First-principles data

r²SCAN+U run on MoO5Y2 in Pnma, at a temperature of 300 K finished: lattice thermal conductivity κ_L in the a direction = 7.2 W/m·K, lattice thermal conductivity κ_l in the b direction = 10 W/m·K, κ_ph ∥ c = 7.5 W/m·K
r²SCAN run on dicalcium germanide in Pnma, at a temperature of 600 K finished: lattice thermal conductivity κ_L in the a direction = 0.98 W/m·K, lattice thermal conductivity κ_l in the b direction = 1.1 W/m·K, κ_ph ∥ c = 0.98 W/m·K
r²SCAN run on CaO4Zn3 in Cm, at a temperature of 300 K finished: phonon thermal conductivity = 10 W/m·K, lattice thermal conductivity without isotope scattering = 10 W/m·K, κ_L at 100 nm grain size = 7.2 W/m·K, lattice thermal diffusivity = 3.9 mm²/s, constant-volume heat capacity = 2.58 MJ/(m³ K), anharmonic linewidth/frequency (heat-capacity-weighted, %) = 1.7
r²SCAN run on HfIn2MgO6 in R3, at a temperature of 300 K finished: lattice thermal conductivity κ_L in the a direction = 7.7 W/m·K, lattice thermal conductivity κ_l in the b direction = 7.7 W/m·K, κ_ph ∥ c = 8.1 W/m·K
r²SCAN+rVV10 run on CuGaI4 in I-4, at 300 K finished: phonon thermal conductivity = 0.83 W/m·K, lattice thermal conductivity without isotope scattering = 0.83 W/m·K, κ_L at 100 nm grain size = 0.69 W/m·K, lattice thermal diffusivity = 0.73 mm²/s, constant-volume heat capacity = 1.14 MJ/(m³ K), anharmonic linewidth/frequency (heat-capacity-weighted, %) = 3.4
r²SCAN run on CaCuO2 in Cmmm, at 600 K finished: lattice thermal conductivity κ_L in the a direction = 3.4 W/m·K, lattice thermal conductivity κ_l in the b direction = 3.8 W/m·K, κ_ph ∥ c = 3.3 W/m·K
r²SCAN run on kyanite-type Al2GeO5 in P-1, at 600 K finished: phonon thermal conductivity = 9.6 W/m·K, lattice thermal conductivity without isotope scattering = 9.6 W/m·K, κ_L at 100 nm grain size = 6.4 W/m·K, lattice thermal diffusivity = 2.5 mm²/s, constant-volume heat capacity = 3.78 MJ/(m³ K), anharmonic linewidth/frequency (heat-capacity-weighted, %) = 2.0
r²SCAN run on CaLaO6SbSr in Pc, at a temperature of 300 K finished: lattice thermal conductivity κ_L in the a direction = 3.4 W/m·K, lattice thermal conductivity κ_l in the b direction = 3.0 W/m·K, κ_ph ∥ c = 3.5 W/m·K
r²SCAN+U run on AgF5Fe in C2/c, at a temperature of 300 K finished: phonon thermal conductivity = 2.1 W/m·K, lattice thermal conductivity without isotope scattering = 2.1 W/m·K, κ_L at 100 nm grain size = 2.0 W/m·K, lattice thermal diffusivity = 0.85 mm²/s, constant-volume heat capacity = 2.51 MJ/(m³ K), anharmonic linewidth/frequency (heat-capacity-weighted, %) = 6.0
r²SCAN+U run on Bi2FeInO6 in R3, at a temperature of 300 K finished: lattice thermal conductivity κ_L in the a direction = 3.0 W/m·K, lattice thermal conductivity κ_l in the b direction = 3.0 W/m·K, κ_ph ∥ c = 2.9 W/m·K
r²SCAN run on GaNOZn in Pmc2_1, at a temperature of 300 K finished: phonon thermal conductivity = 38 W/m·K, lattice thermal conductivity without isotope scattering = 39 W/m·K, κ_L at 100 nm grain size = 15 W/m·K, lattice thermal diffusivity = 14 mm²/s, constant-volume heat capacity = 2.69 MJ/(m³ K), anharmonic linewidth/frequency (heat-capacity-weighted, %) = 1.1
r²SCAN run on Al2Ca3N4 in Pnna, at a temperature of 300 K finished: phonon thermal conductivity = 4.3 W/m·K, lattice thermal conductivity without isotope scattering = 4.3 W/m·K, κ_L at 100 nm grain size = 3.5 W/m·K, lattice thermal diffusivity = 1.9 mm²/s, constant-volume heat capacity = 2.25 MJ/(m³ K), anharmonic linewidth/frequency (heat-capacity-weighted, %) = 2.0
r²SCAN run on Ca2N2Sr in P-3m1, at a temperature of 300 K finished: phonon thermal conductivity = 3.3 W/m·K, lattice thermal conductivity without isotope scattering = 3.3 W/m·K, κ_L at 100 nm grain size = 2.8 W/m·K, lattice thermal diffusivity = 1.7 mm²/s, constant-volume heat capacity = 1.97 MJ/(m³ K), anharmonic linewidth/frequency (heat-capacity-weighted, %) = 5.3
r²SCAN run on AgCuGa2O4 in P-6m2, at a temperature of 300 K finished: lattice thermal conductivity κ_L in the a direction = 20 W/m·K, lattice thermal conductivity κ_l in the b direction = 20 W/m·K, κ_ph ∥ c = 28 W/m·K
r²SCAN run on M'-erbium tantalate, at a temperature of 600 K finished: lattice thermal conductivity κ_L in the a direction = 3.9 W/m·K, lattice thermal conductivity κ_l in the b direction = 2.5 W/m·K, κ_ph ∥ c = 3.8 W/m·K
r²SCAN run on Gd3InO6 in R-3, at 600 K finished: lattice thermal conductivity κ_L in the a direction = 5.4 W/m·K, lattice thermal conductivity κ_l in the b direction = 5.4 W/m·K, κ_ph ∥ c = 4.7 W/m·K
r²SCAN+rVV10 run on SeO2 in P212121, at 300 K finished: phonon thermal conductivity = 2.0 W/m·K, lattice thermal conductivity without isotope scattering = 2.0 W/m·K, κ_L at 100 nm grain size = 1.7 W/m·K, lattice thermal diffusivity = 0.92 mm²/s, constant-volume heat capacity = 2.21 MJ/(m³ K), anharmonic linewidth/frequency (heat-capacity-weighted, %) = 3.9
r²SCAN+rVV10 run on BaCa2As2 in P-3m1, at 600 K finished: phonon thermal conductivity = 1.6 W/m·K, lattice thermal conductivity without isotope scattering = 1.7 W/m·K, κ_L at 100 nm grain size = 1.3 W/m·K, lattice thermal diffusivity = 1.3 mm²/s, constant-volume heat capacity = 1.26 MJ/(m³ K), anharmonic linewidth/frequency (heat-capacity-weighted, %) = 3.3
r²SCAN run on delafossite CuO2Sm, at a temperature of 300 K finished: phonon thermal conductivity = 12 W/m·K, lattice thermal conductivity without isotope scattering = 12 W/m·K, κ_L at 100 nm grain size = 5.8 W/m·K, lattice thermal diffusivity = 5.6 mm²/s, constant-volume heat capacity = 2.08 MJ/(m³ K), anharmonic linewidth/frequency (heat-capacity-weighted, %) = 2.9
r²SCAN+rVV10 run on Bi2CaSrZn in Cmc2_1, at a temperature of 300 K finished: phonon thermal conductivity = 1.4 W/m·K, lattice thermal conductivity without isotope scattering = 1.4 W/m·K, κ_L at 100 nm grain size = 1.0 W/m·K, lattice thermal diffusivity = 1.0 mm²/s, constant-volume heat capacity = 1.31 MJ/(m³ K), anharmonic linewidth/frequency (heat-capacity-weighted, %) = 2.3
r²SCAN run on CaO6RuSrY in Pc, at a temperature of 600 K finished: lattice thermal conductivity κ_L in the a direction = 1.7 W/m·K, lattice thermal conductivity κ_l in the b direction = 1.7 W/m·K, κ_ph ∥ c = 1.6 W/m·K
r²SCAN run on AlAsSeZn in R3m, at a temperature of 300 K finished: phonon thermal conductivity = 18 W/m·K, lattice thermal conductivity without isotope scattering = 19 W/m·K, κ_L at 100 nm grain size = 8.8 W/m·K, lattice thermal diffusivity = 11 mm²/s, constant-volume heat capacity = 1.66 MJ/(m³ K), anharmonic linewidth/frequency (heat-capacity-weighted, %) = 0.68
r²SCAN run on F6MgZn2 in P-31m, at a temperature of 600 K finished: phonon thermal conductivity = 3.1 W/m·K, lattice thermal conductivity without isotope scattering = 3.1 W/m·K, κ_L at 100 nm grain size = 2.7 W/m·K, lattice thermal diffusivity = 0.86 mm²/s, constant-volume heat capacity = 3.58 MJ/(m³ K), anharmonic linewidth/frequency (heat-capacity-weighted, %) = 6.4
r²SCAN+rVV10 run on Rb2HgSnTe4 in I-42m, at 300 K finished: phonon thermal conductivity = 0.68 W/m·K, lattice thermal conductivity without isotope scattering = 0.68 W/m·K, κ_L at 100 nm grain size = 0.53 W/m·K, lattice thermal diffusivity = 0.59 mm²/s, constant-volume heat capacity = 1.14 MJ/(m³ K), anharmonic linewidth/frequency (heat-capacity-weighted, %) = 3.7
r²SCAN run on BaMgO5Y2 in Immm, at a temperature of 300 K finished: phonon thermal conductivity = 3.9 W/m·K, lattice thermal conductivity without isotope scattering = 3.9 W/m·K, κ_L at 100 nm grain size = 3.2 W/m·K, lattice thermal diffusivity = 1.6 mm²/s, constant-volume heat capacity = 2.47 MJ/(m³ K), anharmonic linewidth/frequency (heat-capacity-weighted, %) = 3.9
r²SCAN run on O6Sr2TaTm in P2_1/c, at a temperature of 300 K finished: phonon thermal conductivity = 3.4 W/m·K, lattice thermal conductivity without isotope scattering = 3.4 W/m·K, κ_L at 100 nm grain size = 2.6 W/m·K, lattice thermal diffusivity = 1.4 mm²/s, constant-volume heat capacity = 2.45 MJ/(m³ K), anharmonic linewidth/frequency (heat-capacity-weighted, %) = 2.9
r²SCAN run on GeMgO8P2 in C2/m, at a temperature of 300 K finished: phonon thermal conductivity = 9.9 W/m·K, lattice thermal conductivity without isotope scattering = 10 W/m·K, κ_L at 100 nm grain size = 6.8 W/m·K, lattice thermal diffusivity = 4.0 mm²/s, constant-volume heat capacity = 2.50 MJ/(m³ K), anharmonic linewidth/frequency (heat-capacity-weighted, %) = 1.6
r²SCAN run on magnesium oxide in Ibam, at a temperature of 300 K finished: lattice thermal conductivity κ_L in the a direction = 24 W/m·K, lattice thermal conductivity κ_l in the b direction = 25 W/m·K, κ_ph ∥ c = 70 W/m·K [experimental value: MgO (Fm-3m): thermal conductivity 60 W/(m K) (295 K); MgO (cubic, Fm-3m): thermal conductivity 37.7 W/(m K) (311 K)]
r²SCAN run on CaGa2S4 in Fddd, at 600 K finished: phonon thermal conductivity = 1.2 W/m·K, lattice thermal conductivity without isotope scattering = 1.2 W/m·K, κ_L at 100 nm grain size = 1.0 W/m·K, lattice thermal diffusivity = 0.68 mm²/s, constant-volume heat capacity = 1.82 MJ/(m³ K), anharmonic linewidth/frequency (heat-capacity-weighted, %) = 4.7
r²SCAN+rVV10 run on Bi4I2Ru in I4/m, at a temperature of 600 K finished: κ_ph ∥ c = 0.84 W/m·K
r²SCAN run on AlMnSi in Pnma, at a temperature of 300 K finished: phonon thermal conductivity = 23 W/m·K, lattice thermal conductivity without isotope scattering = 23 W/m·K, κ_L at 100 nm grain size = 16 W/m·K, lattice thermal diffusivity = 7.9 mm²/s, constant-volume heat capacity = 2.87 MJ/(m³ K), anharmonic linewidth/frequency (heat-capacity-weighted, %) = 0.56
r²SCAN+U run on NiO10P2V2 in P2_1/c, at a temperature of 600 K finished: lattice thermal conductivity κ_L in the a direction = 3.9 W/m·K, lattice thermal conductivity κ_l in the b direction = 3.0 W/m·K, κ_ph ∥ c = 2.5 W/m·K